DFT results

Pd-Au-Hg compound Pd2Au5Hg2 in C2/m
functional: PBEsol
density of states N(E) averaged over approximately EF ± 0.4 eV: 0.335 states/eV per atom

B4PAsSb2 in Pmm2, Se_As center, 1 out of 8
functional: r²SCAN
lattice parameter a: 3.509 Å
lattice parameter b: 3.517 Å
c-axis lattice parameter: 9.896 Å
mean dopant-site bond length (CN = 4): 2.166 Å
change in average atomic volume: 0.075 %

Hf3Zr13W2P18 in C2, far pair
functional: r²SCAN
density of states N(E) averaged over approximately EF ± 0.4 eV: 0.522 states/eV per atom

Nb2CoSi2 (niobium cobalt silicide) in C2/m, Al_Co center, 1 out of 6
functional: HSE06
density of states N(E) averaged over approximately EF ± 0.4 eV: 0.337 states/eV per atom

ScNi6P4 in P-6m2, neutral Ni vacancy (4-fold site), 33-atom cell
functional: r²SCAN
average outward displacement of the defect's nearest neighbors: -0.041 Å
largest host-atom relaxation distance: 0.106 Å

SnSi6Ge7 in Cm, C_Ge center (site 7 of 7), 1 out of 21
functional: LDA
remark: doubtful: it includes the strain energy of another functional's geometry
ΔE_sub: 1.38 eV

tetragonal perovskite SrZrO3
functional: MACE-MPA-0 (machine-learned potential)
V/N: 14.4 Å³/atom
experimental value: SrZrO3 (Pnma): volume 13.79 Å³/atom (diffraction)

HgS (mercury sulfide) in Pmn2_1, (100) surface plane, 3.8 Å thick
functional: HSEsol
absorbed-to-incident intensity ratio I_abs/I0 at 589 nm (free-standing film): 2.130 %
absorbed-to-incident intensity ratio I_abs/I0 at 193 nm (free-standing film): 8.955 %

Sc-Au-Ag compound ScAuAg, (110)-oriented film, thickness ~7 Å, Pd replacing the outermost Ag atoms
functional: optB88-vdW
work function: 4.18 eV

MgCd7Te8 (magnesium cadmium telluride) in Fmm2, neutral V_Te center (site 1 of 4), 32-atom supercell, referenced to the pure elements
functional: PET-OMat-S (machine-learned potential)
E_form: 2.49 eV

Ru-Pt-Pd compound RuPt4Pd3 in I4/mmm, neutral Pd_Ru center, 32-atom supercell, referenced to the pure elements
functional: PET-MAD-S 1.6 (machine-learned potential)
E_form: -0.50 eV

Ti-In compound TiIn in Pmma, (001) surface plane, 10.2 Å thick
functional: r²SCAN+SOC
density of states N(E) averaged over approximately EF ± 0.2 eV: 1.388 states/eV per atom